Within r2SCAN+rVV10, O3-type NaCrS2 [R-3m] is found to have an atomic volume of 17.6 Å³ per atom. Experimentally, it has a volume of 17.77 Å³/atom (300 K, diffraction).
monoclinic Sc2Zr3N4 [C2/m] was studied in r²SCAN, where its formation enthalpy equals -1.83 eV/atom.
Within r²SCAN, the (010) surface of K2Na2NbW3O12 [Pmm2] is found to have a specific surface energy of 1.00 J m-2.
Within r²SCAN, trigonal Ce3Bi2S (10-13) [P-3m1] is found to have a workfunction of 3.15 eV.
triclinic Y12SnSi4S28 [P1] was studied in r2SCAN+rVV10, where its density equals 3.84 g/cm3 and its cohesive energy Ec equals 5.45 eV/atom.
monoclinic Sn2O3 (tin sesquioxide) [P2_1/c] was studied in optB86b-vdW, where its formation enthalpy equals -1.65 eV/atom.
Within an estimate of Ce³⁺'s light (PBEsol ΔSCF and a learned potential's force constants), monoclinic Li4Sr3Si2N6 [C2/m] is found to have a predicted Stokes shift ΔS of the Ce³⁺ activator of 0.22 eV and an est. emission FWHM per band (Ce³⁺ doublet, 300 K) of 194 meV.
perovskite YTiO3 [Pnma] (bands: r2scan, kelvin: 600) was studied in r2SCAN+DMFT on the frontier bands at 600 K, where its instantaneous on-site magnetic moment along a single axis from dynamical mean-field theory applied to the frontier bands equals 1 μ_B.
rhombohedral ordered Sn0.75Ge0.25Te [R3m] was studied in r2SCAN+rVV10, where its formation enthalpy equals -0.21 eV/atom.
Within the study of adsorption in HSE06 (starting from r2SCAN's structures), the (021) facet of orthorhombic HfGe2 (hafnium digermanide) [Cmcm] is found to have a HSE06-calculated hydrogen adsorption energy ΔE_H of -0.13 eV, a HSE06-calculated sulfur adsorption energy ΔE_S of -1.82 eV and a ΔΔE_ads(H − S) from HSE06 hybrid DFT of 1.69 eV.
rhombohedral BaNiIr2 [R3m] was studied in r²SCAN, where its formation enthalpy equals -0.21 eV/atom.
Within r²SCAN, orthorhombic Zr2Ni3Rh3 [Pmmm] is found to have a magnetic moment of 0.23 μB/atom.
Within r²SCAN, cryolite-type K3ErF6 [P2_1/c] (remark: 4f moments left out) is found to have a magnetic moment of 0.00 μB/atom.
monoclinic Pd5Pt5In2 [C2/m] was studied in r²SCAN, where its magnetic moment equals 0.00 μB/atom.
Within HSE06, triclinic Sr4Sn4O11 [P1] is found to have a calculated Eg (direct) of 2.20 eV.
orthorhombic CaTi3O [Cmcm] was studied in PBEsol, where its density equals 3.66 g/cm3, its energy relative to competing phases equals 267 meV atom⁻¹ and its D(EF) equals 0.77 per eV per atom.
Within HSE06, K2NiF4-type barium orthostannate is found to have a calculated Eg (direct) of 4.71 eV.
tetragonal Ba24RhSn7O40 [I-4] was studied in r²SCAN, where its formation enthalpy equals -2.50 eV/atom.
Within r2SCAN+rVV10, monoclinic Ag16Sn7WSe16S8 [Pm] is found to have a rigidity modulus of 9 GPa and an elastic modulus of 25 GPa.
Within r2SCAN+rVV10, the (10-1) surface of TiMo3As4 [Pm] is found to have a specific surface energy of 1.46 J m-2.
Within r2SCAN+U, rhombohedral In3VO6 (11-20) [R-3] is found to have an adsorption energy E_ads of CO on a surface metal or metalloid cation of -0.38 eV.
tetragonal NaSr2 [I4/mmm] was studied in r²SCAN, where its magnetic moment equals 0.00 μB/atom.
Within r2SCAN+rVV10, Sc11Mg9Ni4 [Cmmm] (remark: the magnetic order is undecided) is found to have a largest atomic magnetic moment of 0.32 μ_B, a saturation magnetisation μ_0M_s of 0.00 T, an unsigned degree of spin polarisation at EF of 0.00 % and an energy advantage of parallel spin alignment over the best alternative arrangement of -1 meV per magnetic atom.
hexagonal W2Mn3Si (10-10) [P6_3/mmc] was studied in r²SCAN, where its specific surface energy equals 2.51 J m-2.
Within HSE06, tetragonal ZnAl2Te4 (zinc aluminum telluride) [I-4] is found to have a calculated Eg (direct) of 2.55 eV and a calculated band-gap energy (incl. SOC) of 2.17 eV.
hexagonal Sb2Te (01-11) [P-3m1] was studied in rev-vdW-DF2, where its workfunction equals 4.43 eV.
Within r²SCAN, rhombohedral Zn3Al2Te6 [R3] is found to have a r2SCAN electronic dielectric constant of 7.38.
Y4Cu2AuSb8 [P-4m2] was studied in r2SCAN+rVV10, where its formation enthalpy equals -0.76 eV/atom.
Within r2SCAN+rVV10, the (201) facet of tetragonal CeB4 (cerium tetraboride) [P4/mbm] is found to have a specific surface energy of 2.40 J m-2.
Within r²SCAN, orthorhombic MgGa2SiN4 [Pmn2_1] is found to have a density of 4.69 g/cm3, an energy relative to competing phases of 6 meV atom⁻¹ and a cohesive energy Ec of 4.91 eV/atom.
tetragonal Lu2Mn3Si5 [P4/mnc] was studied in r²SCAN, where its rigidity modulus equals 92 GPa and its elastic modulus equals 216 GPa.
Within r²SCAN, hexagonal Al5C3N [P6_3/mmc] is found to have a density of 3.08 g/cm3, an energy relative to competing phases of 47 meV atom⁻¹ and a cohesive energy Ec of 5.55 eV/atom. Experiment gives Al5C3N (P63mc) a density of 3.039 g/cm³ (X-ray density, X-ray diffraction).